DFT results

## BiGaITl [P6_3mc, no. 186]
rSCAN results
remark: doubtful
density of states N(E) averaged over approximately E_F ± 0.2 eV: 0.153 states/eV per atom

## ZnTe (zinc telluride) [F-43m, no. 216]
revPBE+D3(BJ) results
bulk modulus B: 52 GPa
measured: bulk modulus 50 GPa

## wurtzite ZnO [P63mc]
PBEsol results
arithmetic mean of the Voigt and Reuss shear moduli: 40.71 GPa
Hill-averaged Young's modulus: 111.7 GPa
elastic stiffness coefficient c11: 204.7 GPa
elastic stiffness coefficient c12: 124.3 GPa
elastic stiffness coefficient c13: 110.3 GPa
measured: shear modulus 44.2 GPa (zincite, polycrystal, 298 K, 99% dense, ultrasonic interferometry), Young's modulus 125 GPa (ceramic, approximate, extrapolated to zero porosity, ultrasonic velocity), C11 209.7 GPa (single crystal), C12 121.1 GPa (single crystal, 300 K), C13 101.3 GPa (hexagonal, single crystal, 293 K, ultrasonic)

## VCrSe2 [C2/m], -1.2% uniaxial strain along [010]
PBE results
longest Cr–X distance (X = first-shell neighbor): 3.017 Å
mean lateral strain ε_lat: 0.371 %

## MgO2Zn [R-3m, no. 166], -1.6% biaxial strain in the (0001) plane
PET-OMAD-S (machine-learned potential) results
strain energy per atom: 5.956 meV per atom
average in-plane stress (tensile positive): -6.353 GPa

## GeSb2Te4 (GST-124), atomically thin sheet, +1% uniaxial strain in its plane, at right angles to a shortest lattice vector, other dimensions held
LDA (VWN) results
theoretical electronic band gap: 0.2 eV

## MoSSe [P-6m2, no. 187]
LDA results
theoretical electronic band gap: 0.6 eV
measured: MoSSe (P3m1): band gap 1.96 eV (film, 1 layer, 13 K, scanning tunnelling spectroscopy)

## Pt5PdGe2Si [Amm2], at 9 GPa
PBEsol results
density of states N(E) averaged over approximately E_F ± 0.2 eV: 0.208 states/eV per atom